Simulation summary

Pb2NiWO6 in Fm-3m was studied in PBE+U, where its volume per atom equals 13.1 Å³ per atom.

CdAlGaS4 in P2, monoclinic (+2% uniaxial deformation along [100]) was studied in DFT-PBE, where its volume per atom equals 23.6 Å³ per atom.

Within DFT-PBEsol, MgGeO3 in C2/m, monoclinic (biaxial ε∥ = -3%, (001) plane) is found to have a volume per atom of 9.8 Å³ per atom. Experiment gives unstrained MgGeO3 (C2/c) a volume of 10.88 Å³/atom (293 K, diffraction).

Na3Cl2Br in I4/mmm, tetragonal (biaxial ε∥ = +2%, (110) plane) was studied in PW91, where its volume per atom equals 25.6 Å³ per atom.

Within PET-OMat-S (machine-learned potential), CdHgTe2 in P3m1, trigonal (at 1.5 GPa) is found to have a volume per atom of 35.2 Å³ per atom.

Eu2Ni5C3 in P4/mbm, tetragonal was studied in PBE+U, where its volume per atom equals 13.9 Å³ per atom.

Hf2TaSiO8 in P-4m2, tetragonal (at 1.5 GPa) was studied in DFT-PBE, where its volume per atom equals 10.7 Å³ per atom.

Within DFT-PBEsol, HfGeSi2O8 in I-4m2 (+1% biaxial strain in the (110) plane) is found to have a volume per atom of 10.2 Å³ per atom.

Within EAM (force field), CoCu5 in P-3m1, trigonal is found to have a volume per atom of 11.7 Å³ per atom.

Within PBE+D3(BJ), LuTlPI in R3m, rhombohedral is found to have a volume per atom of 30.0 Å³ per atom.

HfZrO4 in I41/a, tetragonal was studied in DFT (r2SCAN), where its volume per atom equals 11.1 Å³ per atom.

Within PBE+D3(BJ), 1T-PtSSe (biaxial ε∥ = +1.6%, (0001) plane) is found to have a volume per atom of 18.5 Å³ per atom.

cubic CaTiO3 in Pm-3m, cubic (at 12 GPa) was studied in DFT-PBEsol, where its volume per atom equals 10.7 Å³ per atom. In the lab, CaTiO3 (Pnma) at ambient pressure shows a volume of 11.18 Å³/atom (diffraction).

Within PW91, NaLiCu2Se2 in P4mm, tetragonal (+3% uniaxial deformation along [001]) is found to have a volume per atom of 18.6 Å³ per atom.

Within GFN1-xTB (tight binding), SiSn in F-43m, cubic (+1% uniaxial deformation along [111]) is found to have a volume per atom of 27.6 Å³ per atom.

K2LiMnF6 in Fm-3m, cubic was studied in DFT-PBEsol, where its volume per atom equals 12.6 Å³ per atom.

Within CHGNet 0.3.0 (machine-learned potential), HfCo2 in Fd-3m is found to have a volume per atom of 13.5 Å³ per atom. When it is measured, the volume is 13.68 Å³/atom (diffraction).

Within rigid-ion Morse (force field), Ba2ZrTiO6 in Pmm2, orthorhombic (+0.75% uniaxial deformation along [001]) (remark: doubtful) is found to have a volume per atom of 13.9 Å³ per atom.

Within PET-OMat-S (machine-learned potential), CaTiB4C4 in P4/m, tetragonal is found to have a volume per atom of 9.4 Å³ per atom.

Within SevenNet-l3i5 (machine-learned potential), Ti6VSiC4 in P-6m2, hexagonal (biaxial ε∥ = +2%, (10-10) plane) is found to have a volume per atom of 12.6 Å³ per atom.

Zn3In2S6 in P3m1 (+0.75% uniaxial strain along [1-100]) was studied in PET-OMat-S+D3(BJ) (machine-learned potential), where its volume per atom equals 21.5 Å³ per atom. In experiments on unstrained Zn3In2S6 (P3m1), the volume is 22.29 Å³/atom (diffraction).

Within DFT (r2SCAN), Co6ZnGeC2 in P4/mmm (-0.8% biaxial strain in the (001) plane) is found to have a volume per atom of 10.0 Å³ per atom.

Within TPSS, AlAsO4 in I-4, tetragonal is found to have a volume per atom of 17.2 Å³ per atom. Measurements on AlAsO4 (P3121) find a volume of 13.68 Å³/atom (diffraction).

Within DFT-PBE, Fe3CoPt3Ni5 in Pmm2, orthorhombic is found to have a volume per atom of 12.5 Å³ per atom.

W2Se3Te in P3m1, trigonal (biaxial ε∥ = +1%, (0001) plane) was studied in PET-OMat-S+D3(BJ) (machine-learned potential), where its volume per atom equals 21.3 Å³ per atom.

Na7MnAs4 in P-42m (at 1 GPa) was studied in DFT-PBE, where its volume per atom equals 26.1 Å³ per atom.

seifertite (SiO2) in Pbcn was studied in DFT (LDA), where its volume per atom equals 7.6 Å³ per atom. When SiO2 (P3221) is measured, the volume is 13.03 Å³/atom (diffraction).

SnHgSe2 in P4/mmm (at 1.5 GPa) was studied in MACE-MPA-0 (machine-learned potential), where its volume per atom equals 25.2 Å³ per atom.

Within DFT-PBEsol, Cd4HgS5 in P3m1, trigonal is found to have a volume per atom of 25.0 Å³ per atom.

Within MACE-MPA-0 (machine-learned potential), Sn2GeSiO8 in Pmmm, orthorhombic (biaxial ε∥ = -1%, (100) plane) is found to have a volume per atom of 10.7 Å³ per atom.

Within rev-vdW-DF2, GePbCSn in P3m1 is found to have a volume per atom of 23.1 Å³ per atom.

Within DFT-PBE, Ga2NAs in P3m1 is found to have a volume per atom of 17.8 Å³ per atom.